Computed values

When CaLaRu4Ge4 in P4/mmm is calculated with DFT-r2SCAN, the C$_{33}$ is 158.1 GPa, the C$_{44}$ is 53.16 GPa, the Poisson's ratio (Voigt–Reuss–Hill average) is 0.280, the speed of sound (longitudinal, polycrystalline) is 5.022 km/s, the shear sound speed (polycrystalline) is 2.778 km/s and the Debye temperature derived from elastic moduli is 348.6 K.
When orthorhombic GaAlPAs in Pmm2, #25 (+2.25% biaxial strain parallel to (100), zero out-of-plane strain) is calculated with DFT-PBEsol, the average nearest-neighbor distance ⟨d$_{NN}$⟩ is 2.426 angstrom, the shortest Ga–neighbor distance in the first coordination shell is 2.407 angstrom and the longest Ga bond length in the first coordination shell is 2.482 angstrom.
When tetragonal AgCu$_2$Cl$_4$ in P-42m, #111 (P = 1 GPa) is calculated with PBEsol+D3(BJ), the density of electronic states g(E) within roughly 0.2 eV on either side of the Fermi level is 1.046 states/eV per atom.
We ran DFT-PBEsol on monoclinic PbPdSe$_2$O$_6$ in C2/c, #15 (lattice parameters set to BaPdSe$_2$O$_6$ values) and found that its harmonic average of the effective mass of holes over crystal directions is 1.520 mₑ.
When rhombohedral RuCo$_2$Ni$_2$Si$_{10}$ in R3m, #160 (P = 3 GPa) is calculated with GFN1-xTB (tight binding), the atomic volume is 14.4 Å³/atom.
We ran DFT-PBEsol on orthorhombic Zr$_3$Ge$_4$ in Cmcm, #63 ((100)-plane biaxial strain: +2%) and found that its atomic volume is 18.7 Å³/atom.
When monoclinic MgPd$_2$O$_3$ in C2/m, #12 is calculated with DFT-r2SCAN, the calculated density is 7.135 g/cm^3, the average nearest-neighbor distance ⟨d$_{NN}$⟩ is 2.048 angstrom, the a-axis lattice constant is 5.750 angstrom, the lattice constant b is 8.820 angstrom, the unit-cell parameter c is 5.795 angstrom and the cell angle beta (conventional cell) is 115.4 deg.
When monoclinic ZrTi$_2$Nb$_6$ in C2/m, #12 is calculated with HISS, the density of electronic states g(E) within roughly 0.2 eV on either side of the Fermi level is 0.969 states/eV per atom.
We ran DFT-PBEsol on orthorhombic TaWCo$_6$ in Pmm2, #25 ((001)-plane biaxial strain: +1%) and found that its density of electronic states g(E) within roughly 0.2 eV on either side of the Fermi level is 0.931 states/eV per atom, its spin polarisation near the Fermi level is -2.34 %, its maximum spin magnetic moment on a single atom is 0.668 μ_B, its energy difference ΔE with respect to the unstrained lattice is 3.316 meV atom⁻¹ and its mean biaxial stress (tension positive) is 4.718 GPa.
We ran DFT-HSE06 on trigonal MoMnGaC in P-3m1, #164 (remark: doubtful) and found that its incompressibility is 136 GPa.
When hexagonal FeGa$_2$Al$_6$ in P-62m, #189 is calculated with DFT-HSE06, the C$_{13}$ is 62.37 GPa, the C$_{33}$ is 103.8 GPa, the C$_{44}$ is 41.78 GPa, the maximum spin magnetic moment on a single atom is 1.348 μ_B, the Poisson's ratio (Voigt–Reuss–Hill average) is 0.311 and the speed of sound (longitudinal, polycrystalline) is 5.587 km/s.
We ran DFT-PBEsol on trigonal MgZn$_2$O$_3$ in P3m1, #156 (+1.2% axial strain in the [11-20] direction) and found that its calculated band-gap energy is 1.14 eV. Experiment gives MgZn2O3 (alloy, P63mc) a band gap of 3.99 eV (film, optical transmission).
We ran rev-vdW-DF2 on orthorhombic boron monosulfide in Fmm2, #42 and found that its calculated lowest direct bandgap is 3.155 eV.
When TaSbRh6 in P4/mmm is calculated with DFT-r2SCAN, the calculated band-gap energy is 0.00 eV.
We ran DFT-PBEsol on cubic NbMn$_4$Co in F-43m, #216 and found that its atomic volume is 11.6 Å³/atom.
We ran PET-MAD-S 1.6+D3(BJ) (machine-learned potential) on zinc-blende tin carbide and found that its atomic volume is 15.9 Å³/atom.
When Sr2YScAg4Zn4 in C2/m (+1.12% shear strain between [001] and [010]) is calculated with DFT-HSE06, the density of electronic states g(E) within roughly 0.4 eV on either side of the Fermi level is 0.644 states/eV per atom, the energy difference ΔE with respect to the unstrained lattice is 0.061 meV atom⁻¹ and the tangential stress is 0.094 GPa.
We ran DFT-HSE06 on trigonal SrNiSO$_6$ in P312, #149 and found that its calculated band-gap energy is 3.08 eV.
We ran HSEsol on orthorhombic Zr$_3$Bi$_2$Ga in Cmcm, #63 and found that its density of electronic states g(E) within roughly 0.4 eV on either side of the Fermi level is 0.570 states/eV per atom.
When SrAuGe2 in Cmcm is calculated with DFT-r2SCAN, the atomic volume is 23.0 Å³/atom.
We ran WC on SrNi2P2 in I4/mmm (remark: doubtful: it includes the strain energy of another functional's geometry) and found that its enthalpy of formation is -0.84 eV/atom.
We ran SevenNet-0 (machine-learned potential) on orthorhombic Ba$_3$SnS$_4$ in Pmm2, #25 and found that its lowest Γ-point phonon frequency excluding acoustic modes (imaginary reported as negative) is 34.23 cm^-1.
We ran DFT-r2SCAN on tetragonal PtNiSi in P4/nmm, #129 and found that its density of electronic states g(E) within roughly 0.2 eV on either side of the Fermi level is 0.105 states/eV per atom, its Voigt–Reuss–Hill shear modulus is 77.40 GPa, its Hill Young's modulus E$_H$ is 208.9 GPa, its C$_{11}$ is 297.9 GPa, its C$_{12}$ is 192.2 GPa and its C$_{13}$ is 177.5 GPa.
We ran MS-B86bl on VSnNbS6 in Cm and found that its density of electronic states g(E) within roughly 0.2 eV on either side of the Fermi level is 0.180 states/eV per atom, its spin polarisation near the Fermi level is 0.36 % and its maximum spin magnetic moment on a single atom is 1.398 μ_B.